{"formula": "AlB₃N₄", "sg": "No. 115", "case": "biaxial ε_∥ = -2.25%, (100) plane", "xc": "LDA", "theoretical lowest direct bandgap [eV]": 3.084}
{"formula": "CaMg₂As₂", "sg": "No. 164", "case": "biaxial ε_∥ = -0.75%, (0001) plane", "xc": "PBEsol+D3(BJ)", "theoretical lowest direct bandgap [eV]": 1.689}
{"formula": "NaZnF3", "sg": "Pm-3m", "xc": "HSE06@PBE", "theoretical lowest direct bandgap [eV]": 7.615}
{"formula": "ScAuGe", "sg": "No. 216", "xc": "PBEsol", "theoretical lowest direct bandgap [eV]": 0.855}
{"formula": "rocksalt MgSe", "sg": "No. 225", "xc": "GW (G0W0@PBEsol)", "theoretical lowest direct bandgap [eV]": 3.829, "experiment": "MgSe (zinc blende, F-43m): band gap = 4.05 eV (300 K)"}
{"formula": "NaNO₂", "sg": "No. 44", "xc": "HSE06@PBE", "theoretical lowest direct bandgap [eV]": 4.534, "experiment": "optical gap = 3.22 eV (77 K, optical absorption onset)"}
{"formula": "Ga₂AlN₃", "sg": "No. 156", "case": "biaxial ε_∥ = +3%, (0001) plane", "xc": "PBEsol", "theoretical lowest direct bandgap [eV]": 1.863, "experiment": "Ga2AlN3 (alloy, P63mc): band gap = 4.09 eV (film, photoluminescence peak)"}
{"formula": "ordered In₀.₇₅Ga₀.₂₅N", "sg": "No. 115", "xc": "LDA", "remark": "doubtful: the gap is so narrow that the bands may be crossed or inverted", "theoretical lowest direct bandgap [eV]": 0.045}
{"formula": "NaSrSb", "sg": "No. 189", "xc": "rev-vdW-DF2", "theoretical lowest direct bandgap [eV]": 0.951}
{"formula": "half-Heusler TiPtSn", "xc": "GW (G0W0@PBE)", "theoretical lowest direct bandgap [eV]": 1.873}
{"formula": "wurtzite CdS", "xc": "r²SCAN0", "theoretical lowest direct bandgap [eV]": 3.265, "experiment": "band gap = 2.42 eV (bulk)"}
{"formula": "rocksalt CaSe", "sg": "No. 225", "case": "at p = 6 GPa", "xc": "HSE06", "theoretical lowest direct bandgap [eV]": 3.902, "experiment": "CaSe (NaCl type, Fm-3m) at ambient pressure: smallest direct gap = 4.9 eV (single crystal, 2 K, direct gap at X point)"}
{"formula": "cubic CdF₂", "case": "+1.6% biaxial strain parallel to (001), zero out-of-plane strain", "xc": "HSE06@PBE", "theoretical lowest direct bandgap [eV]": 5.523, "experiment": "unstrained CdF2 (Fm-3m): smallest direct gap = 8.4 eV"}
{"formula": "LiIS3", "sg": "P63", "xc": "PBE0", "theoretical lowest direct bandgap [eV]": 3.258}
{"formula": "half-Heusler NbRuSb", "sg": "No. 216", "xc": "B3LYP", "theoretical lowest direct bandgap [eV]": 2.661}
{"formula": "CdSnO₃", "sg": "No. 148", "case": "with the lattice vectors of CdTiO₃", "xc": "LDA", "theoretical lowest direct bandgap [eV]": 1.816, "experiment": "unstrained CdSnO3 (ilmenite, R-3): band gap = 3.07 eV"}
{"formula": "PbF₂", "sg": "No. 225", "case": "at p = 10 GPa", "xc": "LDA", "theoretical lowest direct bandgap [eV]": 4.308, "experiment": "PbF2 (cubic, Fm-3m) at ambient pressure: band gap = 5.0 eV"}
{"formula": "chalcopyrite Ga₀.₅Al₀.₅As", "xc": "LDA", "theoretical lowest direct bandgap [eV]": 1.018}
{"formula": "cubic spinel Zn₂SiO₄", "xc": "PBEsol", "theoretical lowest direct bandgap [eV]": 2.500, "experiment": "Zn2SiO4 (willemite, R-3): band gap = 5.4 eV"}
{"formula": "K₃Sb", "sg": "No. 194", "xc": "GW (G0W0@PBE)", "theoretical lowest direct bandgap [eV]": 0.776, "experiment": "band gap = 1.1 eV (hexagonal, n-type photocathode)"}
{"formula": "half-Heusler TiPtGe", "sg": "F-43m", "xc": "HSE06", "theoretical lowest direct bandgap [eV]": 2.592}
{"formula": "cooperite (PtS)", "xc": "PBEsol", "theoretical lowest direct bandgap [eV]": 0.521, "experiment": "band gap = 0.64 eV (tetragonal, B17, polycrystal, thermal gap, p-type)"}
{"formula": "HgH2", "sg": "P42/mnm", "xc": "HSEsol", "theoretical lowest direct bandgap [eV]": 3.543}
{"formula": "wurtzite ZnS", "case": "at p = 10 GPa", "xc": "HSE06@PBE", "theoretical lowest direct bandgap [eV]": 3.995, "experiment": "ZnS (2H, P63mc) at ambient pressure: band gap = 3.91 eV (2 K, gap at Gamma)"}
{"formula": "B3 AlAs", "case": "biaxial ε_∥ = +0.75%, (110) plane", "xc": "GW (G0W0@LDA)", "theoretical lowest direct bandgap [eV]": 2.389, "experiment": "unstrained AlAs (F-43m): smallest direct gap = 3.02 eV (298 K, at zone centre)"}
{"formula": "3C-SiC", "sg": "F-43m", "case": "+1.5% uniaxial strain along [111]", "xc": "vdW-DF-cx", "theoretical lowest direct bandgap [eV]": 4.384, "experiment": "unstrained SiC (3C, F-43m): smallest direct gap = 5.8 eV (X5v-X1c critical point transition, assigned with band calculation, reflectivity)"}
{"formula": "half-Heusler LuNiSb", "xc": "HSE06", "theoretical lowest direct bandgap [eV]": 1.581}
{"formula": "ilmenite-type MgSiO₃", "xc": "HSEsol", "theoretical lowest direct bandgap [eV]": 8.043, "experiment": "MgSiO3 (enstatite, Pbca): band gap = 8.8 eV (300 K, normal-incidence specular reflectance)"}
{"formula": "cubic Li₃Sb", "case": "strained +1.8% in shear between [001] and [110]", "xc": "PBEsol", "theoretical lowest direct bandgap [eV]": 2.365, "experiment": "Li3Sb (Fm-3m): smallest direct gap = 3.1 eV (film, optical)"}
{"formula": "zincblende BeSe", "xc": "GW (G0W0@PBEsol)", "theoretical lowest direct bandgap [eV]": 5.782, "experiment": "smallest direct gap = 5.5 eV (zincblende, direct gap at zone centre)"}
{"formula": "ordered In₀.₂₅Ga₀.₅Al₀.₂₅P", "sg": "No. 111", "xc": "r²SCAN+rVV10", "theoretical lowest direct bandgap [eV]": 1.784}
{"formula": "rocksalt MgO", "case": "biaxial ε_∥ = +1%, (110) plane", "xc": "PBE0@PBE", "theoretical lowest direct bandgap [eV]": 6.980, "experiment": "unstrained MgO (Fm-3m): band gap = 7.7 eV (approximate)"}